DFT results

Co₂AsS₃ (P2₁, monoclinic) / r²SCAN / net moment: 0.17 μB/atom
Cs₃NiO₂(O₂)₂ (P-1, triclinic) / r2SCAN+U / volume: 22.6 Å³/atom
KMnVO₄ (Cmcm, orthorhombic) / r2SCAN+U / density: 3.58 g/cm³ / energy above competing phases: 51 meV/atom
Li₂Si₂O₅ (LS2) (C222₁, orthorhombic) / r²SCAN / net moment: 0.00 μB/atom
Li2NiH4 (I4/mmm) / r²SCAN / energy of formation: -0.34 eV/atom
RbLaS2 (R-3m) / DD-r2SCANH with spin-orbit coupling / calculated band gap: 4.22 eV; vs experiment: RbLaS2 (R-3m): band gap 3.84 eV (doped, band edge in photoluminescence excitation)
BiBO₂F₂ (P3₁21, trigonal) / GGA-PBE / density: 5.42 g/cm³ / energy above competing phases: 142 meV/atom / cohesive energy: 5.02 eV/atom
RbK₃Cl₅ (C2/m, monoclinic) / r2SCAN+rVV10 / volume: 35.1 Å³/atom
Al2V3Mo7O18 (P1) / r²SCAN / volume: 10.3 Å³/atom
Cu₃Au₂O₆ (C2, monoclinic) / r²SCAN / largest atomic moment: 0.53 μB / magnetisation: 0.00 T
Na₂Ti₂TeO₈ (C2/m, monoclinic) / r2SCAN+rVV10 / bulk modulus: 84 GPa
B2 VMn / r²SCAN / energy of formation: -0.22 eV/atom
rock-salt RbF (Fm-3m) / B3LYP / energy of formation: -2.86 eV/atom; vs experiment: formation enthalpy -557.7 kJ/mol (B1, 298.15 K)
Li3Ni2AlO6 (C2/m) / r2SCAN+U / volume: 8.2 Å³/atom
Sr8Ni8O23 (P1) / r2SCAN+U / volume: 12.4 Å³/atom
HoMnC₂ (Amm2, orthorhombic) / r²SCAN / volume: 12.5 Å³/atom
CuClF (P2₁, monoclinic) / r²SCAN / energy of formation: -1.22 eV/atom
CsTiTe₂ (C2/m, monoclinic) / r²SCAN / density: 5.27 g/cm³ / energy above competing phases: 100 meV/atom / cohesive energy: 3.49 eV/atom / states at Fermi level: 0.09 per eV per atom
hexagonal BaAl2O4 (P63) / HSE / calculated band gap: 5.83 eV; vs experiment: optical gap 6.5 eV (roughly, at 10 K, by ultraviolet excitation spectroscopy, on a powder)
Ru₂B (Pnnm, orthorhombic) / GGA-PBE / shear modulus: 79 GPa / Young's modulus: 214 GPa
Cs2TlBiBr6 (Fm-3m) / HSE / calculated band gap: 2.12 eV
Sc2Cr4Al3C3 (C2/m), no spin / r²SCAN / bulk modulus: 162 GPa
InAlSnCl₆ (Pc, monoclinic) / r²SCAN / volume: 33.3 Å³/atom
CrV₃O₅F (P1, triclinic) / r2SCAN+rVV10 / largest atomic moment: 2.31 μB / magnetisation: 0.00 T / lead of parallel spins over the best other order: -50 meV per magnetic atom
Li₂CoCl₄ (Fd-3m, cubic) / r2SCAN+U / net moment: 0.00 μB/atom; vs experiment: Li2CoCl4 (Cmmm): saturation moment per atom 0.34 μB (powder, in a saturating field, 2.5 K, SQUID magnetisation at 70 kOe)
LiAuCl2 (P6222) / HSE / calculated least direct gap: 3.51 eV / density: 3.64 g/cm³ / energy above competing phases: 25 meV/atom
CuBTe2 (I-42d) / r2SCANh / energy of formation: 0.06 eV/atom
CuCd₂Mn₃O₈ (P-1, triclinic) / r²SCAN / calculated band gap: 0.55 eV
LaPtGa (P-62m) / r²SCAN / bulk modulus: 97 GPa
PrFe₄Si₂ (Cmmm, orthorhombic) / GGA-PBE / energy of formation: -0.35 eV/atom
cubic perovskite rubidium cadmium trichloride / r²SCAN / density: 3.57 g/cm³ / energy above competing phases: 18 meV/atom / cohesive energy: 2.89 eV/atom
K₂TiP₂ (Ibam, orthorhombic) / r²SCAN / electronic permittivity by r2SCAN: 7.07